At the GFN1-xTB (tight binding) level, WMo$_3$Se$_8$ (Pmm2, no. 25) (biaxially strained by +1.5% in the (010) plane, cell otherwise fixed) (remark: doubtful: it relaxed to a cell whose proportions differ from the given one's by over 8%) shows a hole mass (harmonic mean over directions) of 0.937 m_e, an energy relative to the unstrained cell of 4.334 meV/atom and a mean in-plane stress, positive in tension of 2.327 GPa. According to WC, L12 Ni$_3$Ge has a volume of 11.1 Å³/atom. Measurements on Ba3In2O6 (I4/mmm) find a = 4.192, c = 21.689 Å (diffraction). According to PBEsol, Ba$_3$In$_2$O$_6$ (I4/mmm, no. 139) (remark: doubtful) has a lattice constant c of 21.42 Å. According to PBEsol, HfW$_2$VO$_8$ (P2/m, no. 10) has a density of states within about 0.4 eV of the Fermi level of 0.420 states/eV per atom, a spin polarisation near the Fermi level of 55.64 % and a largest spin moment on one atom of 1.680 μB. At the AM05 level, HgMgS2 (P3m1) (-1% uniaxial strain along [0001]) shows a calculated smallest direct gap of 0.740 eV. As measured, MgSiO3 (R-3) has a bulk modulus of 208 GPa (Brillouin scattering). According to PET-MAD-S 1.6 (machine-learned potential), akimotoite (MgSiO3) (R-3) has a bulk modulus of 201 GPa. At the PBEsol level, MgZn$_3$O$_4$ (P3m1, no. 156) (under biaxial strain of -2.4% in the (0001) plane) shows a volume of 11.6 Å³/atom. According to rev-vdW-DF2, YbGePBr (R3m) (on the lattice of YbGePCl) has a mean distance to the nearest neighbour of 2.677 Å and a mean distance from the Br site to its 3 nearest neighbours of 2.825 Å. According to LDA, WMoO6 (P4/mmm) (at 10 GPa) (remark: doubtful) has a density of states within about 0.2 eV of the Fermi level of 0.087 states/eV per atom. Experimentally, unstrained WO3 (P4/nmm) has a volume of 13.83 Å³/atom (diffraction). According to PBEsol, tetragonal tungsten trioxide (P4/nmm, no. 129) (uniaxial strain ε = +0.75% along [001]) has a volume of 14.0 Å³/atom. At the PBEsol level, NbTaAl$_6$ (C2/m, no. 12) shows a density of states within about 0.2 eV of the Fermi level of 0.135 states/eV per atom. At the PBEsol level, MnCoSe (F-43m, no. 216) (remark: without LO-TO splitting) shows a highest zone-center phonon of 259 cm-1. At the GFN1-xTB (tight binding) level, SnSi$_7$C$_8$ (R3m, no. 160) shows a hole mass (harmonic mean over directions) of 1.581 m_e. According to PBEsol, In3Ga2P4As (Imm2) has a calculated band gap of 0.51 eV. At the r2SCAN+rVV10 level, HfSiO4 (Cmmm) (+1.5% uniaxial strain along [001]) shows a calculated smallest direct gap of 2.450 eV. At the PBE+D3(BJ) level, LiInPI (R3m) (on the lattice of LiInPBr) shows an electron effective mass of 0.38 m_e. At the HSE06@PBE level, Li$_8$SrCaB$_4$O$_{12}$ (P2/m, no. 10) (+4.5% shear, axes [001] and [010]) shows a calculated smallest direct gap of 6.259 eV. At the PBE level, BeMgO2 (P3m1) shows a formation energy of -2.53 eV/atom. According to HSE06, Sn$_2$SSe (P3m1, no. 156) (using the Pb$_2$SSe cell parameters) has a calculated band gap of 0.00 eV. In the lab, SrFe0.5Co0.5O3 (alloy, Pm-3m) shows a saturation moment per atom of 0.604 μB. According to r²SCAN, Sr$_2$FeCoO$_6$ (Fm-3m, no. 225) has a magnetic moment of 0.60 μB/atom. According to MACE-MPA-0 (machine-learned potential), RuCuGa4 (Pmmm) (-0.75% biaxial strain in the (001) plane) has a volume of 15.8 Å³/atom. According to MACE-MPA-0 (machine-learned potential), MnNi$_3$Al$_2$ (I4/mmm, no. 139) (I4/mmm site ordering, fraction of unlike pairs = 67%) has a bulk modulus of 157 GPa. Experiment gives PbS (Fm-3m) a volume of 26.06 Å³/atom (250 K, diffraction). At the r2SCAN+SOC level, rock-salt lead sulfide shows a volume of 26.5 Å³/atom. According to PET-OMAD-S (machine-learned potential), HfNi$_2$Si$_2$ (I4/mmm, no. 139) (under biaxial strain of +2% in the (001) plane) has an energy relative to the unstrained cell of 5.085 meV/atom and a mean in-plane stress, positive in tension of 3.306 GPa.